DFT results

With r2SCAN+SOC, we obtain for W3Mo5 [C2] a density of states within about 0.2 eV of the Fermi level of 0.491 states/eV per atom.

Calculations on HfZn [P4/mmm] (on the lattice of TiZn) with optB88-vdW yield a density of states within about 0.2 eV of the Fermi level of 0.736 states/eV per atom, a mean Fermi velocity of 5.053 10⁵ m/s, a Drude plasma energy (mean over directions) of 6.420 eV, a Drude plasma energy (in the basal plane) of 7.070 eV, a Drude plasma energy (along c) of 4.865 eV and a resistivity times mean free path, ρλ (mean over directions) of 7.409 10⁻¹⁶ Ω m².

With DFT-r2SCAN, we obtain for HfZr2NbN4 [Pmmm] a density of states within about 0.2 eV of the Fermi level of 0.326 states/eV per atom.

With LDA (VWN), we obtain for Y2PtCu [Amm2] a density of states within about 0.2 eV of the Fermi level of 0.628 states/eV per atom and a mean Fermi velocity of 4.147 10⁵ m/s.

Calculations on W2TiSi2C5 [R3m] ([0001] axis strained uniaxially by +3%) with HSE12s+SOC yield a density of states within about 0.2 eV of the Fermi level of 0.276 states/eV per atom.

Experiment gives Mg2Er (P63/mmc) an ordered moment of 7.6 μB (for Er, 3.7 K, neutron powder diffraction). Calculations on Mg2Er [Fd-3m] with HSE12s yield a density of states within about 0.2 eV of the Fermi level of 0.793 states/eV per atom, a spin polarisation near the Fermi level of 31.21 % and a largest spin moment on one atom of 3.198 μB.

With vdW-DF, we obtain for TaRhCu2 [I4/mmm] a density of states within about 0.2 eV of the Fermi level of 0.657 states/eV per atom and a mean Fermi velocity of 3.466 10⁵ m/s.

Calculations on Ag2ZnPbTe4 [I-42m] with DFT (LDA) yield a density of states within about 0.2 eV of the Fermi level of 0.314 states/eV per atom.

Calculations on CoNi2Cu [P4/mmm] with DFT-HSE06 yield a density of states within about 0.2 eV of the Fermi level of 0.291 states/eV per atom, a spin polarisation near the Fermi level of -35.76 % and a largest spin moment on one atom of 2.268 μB.

Calculations on TaNbN [P4/nmm] with rev-vdW-DF2 yield a density of states within about 0.2 eV of the Fermi level of 0.585 states/eV per atom, a shear modulus (Hill average) of 112.9 GPa, a Young's modulus (Hill average) of 296.3 GPa, an elastic constant C11 of 441.9 GPa, an elastic constant C12 of 173.2 GPa and an elastic constant C13 of 184.0 GPa.

With WC, we obtain for NbW4Mo [C2/m] ([010] axis strained uniaxially by -3%) a density of states within about 0.2 eV of the Fermi level of 0.415 states/eV per atom, an energy relative to the unstrained cell of 14.91 meV/atom and a uniaxial stress, positive in tension of -9.805 GPa.

With DFT-PBEsol, we obtain for LaRuCoAs2 [I-4m2] a density of states within about 0.2 eV of the Fermi level of 0.565 states/eV per atom, a shear modulus (Hill average) of 52.88 GPa, a Young's modulus (Hill average) of 137.8 GPa, an elastic constant C11 of 222.4 GPa, an elastic constant C12 of 95.38 GPa and an elastic constant C13 of 89.62 GPa.

Calculations on LaFeIrSi2 [I-4m2] with DFT-PBEsol yield a density of states within about 0.2 eV of the Fermi level of 0.553 states/eV per atom, a shear modulus (Hill average) of 90.10 GPa, a Young's modulus (Hill average) of 224.0 GPa, an elastic constant C11 of 271.1 GPa, an elastic constant C12 of 110.0 GPa and an elastic constant C13 of 93.23 GPa.

Calculations on SrPd2Al3 [P6/mmm] with MS-B86bl yield a density of states within about 0.2 eV of the Fermi level of 0.600 states/eV per atom.

Calculations on Co2NiCdN [P4/mmm] (on the lattice of Co2NiZnN) with r2SCAN-L yield a density of states within about 0.2 eV of the Fermi level of 0.732 states/eV per atom, a spin polarisation near the Fermi level of -53.63 % and a largest spin moment on one atom of 1.067 μB.

Calculations on Pd8Al [I4/mmm] with DFT-HSE06 yield a density of states within about 0.2 eV of the Fermi level of 0.715 states/eV per atom.